DFT results

Na₂BiSbO₆ (R3, No. 146), +0.5% biaxial strain in the (0001) plane by PBE0@PBE → theoretical direct gap E_g,dir 3.936 eV
V3Ti3Al2C4 (P3m1), +2.25% shear strain between [0001] and [1-100] by MACE-MPA-0 (machine-learned potential) → ΔE vs. the undeformed cell 2.370 meV atom⁻¹, shear stress τ 2.845 GPa
YInAlN3 (P3m1) by DFT (PBE) → effective mass of electrons 0.43 m₀
ScZnAlO₄ (R3m, No. 160) by HSE06 hybrid DFT → theoretical bandgap 4.24 eV
LaSi2NbO8 (I-4m2), +1.6% biaxial strain in the (100) plane by HSE06@PBE → theoretical bandgap 4.10 eV
YBi2FeO6 (R3) by PET-OMat-S (machine-learned potential) → bulk modulus 91 GPa
CdPt3 (Pm-3m) by DFT (PBEsol) → theoretical density 18.36 g/cm³, mean nearest-neighbour distance 2.815 angstrom, lattice constant a 3.981 angstrom, avg. NN distance at the Cd site (12 neighbors) 2.815 angstrom; vs measured: a = 3.977 Å (α', ordered Cu3Au type)
Au₂Cu₂In (P3m1, No. 156) by DFT (PBEsol) → lattice constant a 2.897 angstrom, cell length c 22.00 angstrom, theoretical density 13.21 g/cm³, mean nearest-neighbour distance 2.679 angstrom
Sn₃SiS₈ (P3̄m1, No. 164) by PBE+D3(BJ) → theoretical density 4.162 g/cm³, mean nearest-neighbour distance 2.518 angstrom, lattice constant a 3.566 angstrom, cell length c 23.22 angstrom, avg. NN distance at the S site (3 neighbors) 2.518 angstrom
HfZrGe₂O₈ (I4̄, No. 82), -1% biaxial strain in the (100) plane by MACE-MPA-0 (machine-learned potential) → average volume per atom 10.6 Å3/atom
manganese(II) selenate (Pnma, No. 62) by PBE+U → average volume per atom 14.2 Å3/atom; vs measured: volume 13.39 Å³/atom (diffraction)
W3Mo5N8 (Cm) by PET-OMAD-S (machine-learned potential) → ΔE_f -0.55 eV/atom
cubic strontium titanium oxide (Pm3̄m, No. 221), -1.5% uniaxial strain along [001] by rigid-ion Morse (force field) (remark: without LO-TO splitting) → maximum zone-center phonon frequency (no LO-TO splitting) 711 1/cm; vs measured: unstrained SrTiO3 (cubic perovskite, Pm-3m): highest zone-centre phonon 546.1 cm⁻¹ (single crystal, 300 K, FTIR reflectivity)
LaPd₂Ge₂ (I4/mmm, No. 139) by DFT (PBEsol) → average volume per atom 19.0 Å3/atom
SnZn₂Te₃ (I4/mmm, No. 139) by PET-MAD-S 1.6 (machine-learned potential) → lowest Γ-point phonon frequency excluding acoustic modes (imaginary reported as negative) -68.24 1/cm
w-aluminium nitride, +1% biaxial strain in the (0001) plane by DFT (PBE) (remark: without LO-TO splitting) → maximum zone-center phonon frequency (no LO-TO splitting) 699 1/cm; vs measured: AlN (F-43m): highest zone-centre phonon 646 cm⁻¹ (film, infrared spectroscopic ellipsometry)
AuAgAl (R3m, No. 160) by r2SCAN meta-GGA → average volume per atom 16.8 Å3/atom
Ba2Hf2O5S (I4/mmm), -1.5% uniaxial strain along [110] by DFT (PBE) → orientationally averaged effective hole mass (harmonic average) 0.504 m₀, ΔE vs. the undeformed cell 2.935 meV atom⁻¹, uniaxial stress (tension positive) -3.764 GPa
SnGe₆C (P3m1, No. 156), +2% uniaxial strain along [0001] by rev-vdW-DF2 → theoretical bandgap 0.00 eV
InCl3, sheet by DFT (PBE) → E_vac − E_VBM 8.19 eV
Ta₂HfN₃ (P6̄, No. 174) by PW91 → average volume per atom 12.0 Å3/atom
SrAu5 (P6/mmm), +0.75% uniaxial strain along [0001] by PET-OMat-S (machine-learned potential) → lowest Γ-point phonon frequency excluding acoustic modes (imaginary reported as negative) 38.30 1/cm
K₂PtC₂ (P3̄m1, No. 164) by GLLB-SC (remark: doubtful: the differences between the cells may be largely numerical noise or rounding) → effective mass of electrons 0.36 m₀
V₂Ni₂₁B₆ (Fm3̄m, No. 225) by DFT (PBE) → ΔE_f -0.28 eV/atom
CuFePt₂F₁₂ (P1̄, No. 2), -2.25% uniaxial strain along [100] by MACE-MPA-0 (machine-learned potential) → average volume per atom 13.6 Å3/atom
InAlN₂ (P3m1, No. 156), -0.5% uniaxial strain along [0001] by DFT-LDA → average volume per atom 12.5 Å3/atom
marcasite iron disulphide (Pnnm, No. 58) by r2SCAN meta-GGA → lowest Γ-point phonon frequency excluding acoustic modes (imaginary reported as negative) 211.6 1/cm
ZrMoN2 (P-6m2) by DFT (PBE) → density of states N(E) averaged over approximately E_F ± 0.2 eV 0.427 states/eV per atom
Ru₃Co₆Cu₅ (P3m1, No. 156) by PET-OMat-S (machine-learned potential) → average volume per atom 12.0 Å3/atom
CsTe₂O₆ (Fd3̄m, No. 227), on the lattice of CsSe2O6 by r2SCAN meta-GGA → density of states N(E) averaged over approximately E_F ± 0.4 eV 0.086 states/eV per atom
NiHfF₆ (Fm3̄m, No. 225) by DFT (PBE) (remark: without LO-TO splitting) → maximum zone-center phonon frequency (no LO-TO splitting) 659 1/cm
Gd₃Ru₂Ga (Fd3̄m, No. 227) by PBE+U → lattice constant a 12.76 angstrom